Compound & Space group & Case & Functional & Remark & Result & lab value \\
\hline
CsNaHgF6 & P312, #149 & - & DFT-HSE06 & - & calculated energy gap 0.00 eV & - \\
zinc-blende CdTe & F-43m & -1% biaxial strain in the (110) plane & DFT (LDA) & - & volume 33.2 A^3/atom & unstrained CdTe (F-43m): volume = 34.01 Å³/atom (diffraction) \\
InGaAl2P2Sb2 & P2, #3 & ε_biax = -1.2% in the (001) plane & DFT-HSE06 & without LO-TO splitting & highest Γ-point phonon frequency 390 1/cm & - \\
Ag2SbOF5 & Imm2, #44 & - & AM05 & - & enthalpy of formation -1.45 eV/atom & - \\
YCoSi & P4/nmm, #129 & - & DFT-r2SCAN & - & lowest zone-centre optic mode frequency (negative when imaginary) 140.0 1/cm & - \\
Cs2HgPbCl6 & Fm-3m & - & DFT-PBEsol & - & electron band mass 0.27 mₑ & - \\
GaB2P3 & Imm2, #44 & - & WC & - & directionally averaged hole effective mass (harmonic mean) 0.278 mₑ & - \\
CaClI & C2/m & at 1.5 GPa & r2SCAN+D3(BJ) & without LO-TO splitting & highest Γ-point phonon frequency 256 1/cm & - \\
Ca2InGaN2 & P4mm, #99 & pressure: 9 GPa & PET-OMat-S (machine-learned potential) & without LO-TO splitting & highest Γ-point phonon frequency 709 1/cm & - \\
ZnGa2S2Te2 & C2, #5 & - & PET-OMAD-S+D3(BJ) (machine-learned potential) & - & lowest zone-centre optic mode frequency (negative when imaginary) 62.48 1/cm & - \\
FrKTiCl6 & F-43m, #216 & - & DFT-PBEsol & - & lowest zone-centre optic mode frequency (negative when imaginary) 24.98 1/cm; mean high-frequency relative permittivity 3.364; direction-averaged n(0) 1.834; extraordinary minus ordinary refractive index 0.000 & - \\
Sn4Pb2SeTe5 & P3m1, #156 & - & DFT-PBEsol & - & Voigt–Reuss–Hill shear modulus 29.40 GPa; Young's modulus (Voigt–Reuss–Hill average) 73.11 GPa; elastic tensor component C11 85.08 GPa; elastic tensor component C12 20.70 GPa; elastic tensor component C13 36.65 GPa; elastic tensor component C33 68.73 GPa & - \\
rhombohedral BaTiO3 & - & - & r2SCAN+rVV10 & - & calculated smallest valence-to-conduction band gap at the same k-point 3.082 eV & BaTiO3 (P4mm): smallest direct gap = 3.05 eV (298 K, optical absorption) \\
GaAlS3 & R32, #155 & - & DFT-r2SCAN & without LO-TO splitting & highest Γ-point phonon frequency 397 1/cm & - \\
wurtzite GaAs & P63mc, #186 & ε_biax = -0.5% in the (11-20) plane & DFT-PBEsol & - & calculated smallest valence-to-conduction band gap at the same k-point 0.475 eV & unstrained GaAs (cubic, F-43m): band gap = 1.4 eV (298 K) \\
K4SeSO6 & P3m1, #156 & ε_biax = -3% in the (0001) plane & DFT-PBEsol & - & volume 17.9 A^3/atom & - \\